Calculated properties

cubic inverse perovskite Sr3SiO; SevenNet-l3i5 (machine-learned potential) (remark: without LO-TO splitting); ω_max(Γ) 256 cm^-1
W2AuPd3 (space group Pmm2); CHGNet 0.3.0 (machine-learned potential) (remark: without LO-TO splitting); ω_max(Γ) 160 cm^-1
orthorhombic PtSi (space group Pnma), under uniaxial strain of +1% in the [001] direction; r²SCAN (remark: without LO-TO splitting); ω_max(Γ) 408 cm^-1
Gd3ScO (space group Pm-3m), -2.4% biaxial strain parallel to (001); MACE-MPA-0 (machine-learned potential) (remark: not the ground state; without LO-TO splitting); ω_max(Γ) 345 cm^-1
Ti2RuSi2 (space group Immm), biaxially strained by +1.6% in the (001) plane, cell otherwise fixed; r²SCAN (remark: without LO-TO splitting); ω_max(Γ) 466 cm^-1
tetragonal zircon BiVO4 (space group I41/amd), +0.8% uniaxial strain along [100]; r²SCAN (remark: without LO-TO splitting); ω_max(Γ) 874 cm^-1; vs measured: unstrained BiVO4 (I41/amd): highest zone-centre phonon 858 cm⁻¹ (Raman)
CsBaCl3 (space group P4/mbm); GGA-PBEsol (remark: without LO-TO splitting); ω_max(Γ) 218 cm^-1
LaScO3 (space group R-3), same cell size and shape as LaLuO3; r²SCAN (remark: without LO-TO splitting); ω_max(Γ) 541 cm^-1
MgCdSe2 (space group R3m); GGA-PBEsol (remark: without LO-TO splitting); ω_max(Γ) 278 cm^-1
α-N (space group Pa-3); PBEsol+D3(BJ) (remark: without LO-TO splitting); ω_max(Γ) 2356 cm^-1; vs measured: highest zone-centre phonon 2328 cm⁻¹ (Raman)
PtSeTe (space group P-3m1), under uniaxial strain of -2.25% in the [1-100] direction; r2SCAN+D3(BJ) (remark: without LO-TO splitting); ω_max(Γ) 213 cm^-1
Ga6Se5S (space group P3m1), under uniaxial strain of +1.6% in the [1-100] direction; HSE06+D3(BJ) (remark: without LO-TO splitting); ω_max(Γ) 336 cm^-1